Simulation summary

HfNi2Sb [P63/mmc], -1.5% biaxial strain parallel to (11-20)
functional: GGA-PBE
calculated band-gap energy: 0.00 eV

MnPtAlSn [F-43m], on the lattice of MnNiAlSn
functional: GGA-PBE
calculated band-gap energy: 0.00 eV

KSnSb [P63mc]
functional: HSE06 hybrid DFT
calculated band-gap energy: 0.66 eV
observed: band gap = 0.54 eV (powder, diffuse reflectance)

InGaAlN3 [Cc]
functional: GGA-PBEsol
calculated band-gap energy: 1.67 eV

wurtzite GaAs [P63mc], -0.8% uniaxial strain along [1-100]
functional: GGA-PBEsol
calculated band-gap energy: 0.37 eV
observed: unstrained GaAs (zincblende, F-43m): band gap = 1.43 eV

PtZrTiS6, sheet, +1.5% biaxial strain in its plane
functional: PBE+SOC
calculated band-gap energy: 0.93 eV

SnGeO2 [P4/nmm]
functional: rVV10
calculated band-gap energy: 0.71 eV

Cd2Hg2S3Se [P3m1], +2% biaxial strain parallel to (10-10)
functional: DFT-LDA
calculated band-gap energy: 0.00 eV